Formula & Symmetry & Case & observed & Functional & Average volume per atom [Å³ per atom] \\
\hline
CuCaAlAs$_{2}$ & Pmmm, No. 47 & - & - & PET-OMat-S (machine-learned potential) & 26.1 \\
Ti$_{2}$Co$_{21}$B$_{6}$ & Fm$\bar{3}$m, No. 225 & - & - & DFT (PBE) & 9.9 \\
CoAl$_{2}$O$_{4}$ spinel & - & - & - & DFT (PBEsol) & 9.4 \\
cubic BaTiO3 & Pm-3m & +0.8% biaxial strain in the (001) plane & unstrained BaTiO3 (Pm-3m): volume = 12.89 Å³/atom (diffraction) & DFT (PBEsol) & 12.8 \\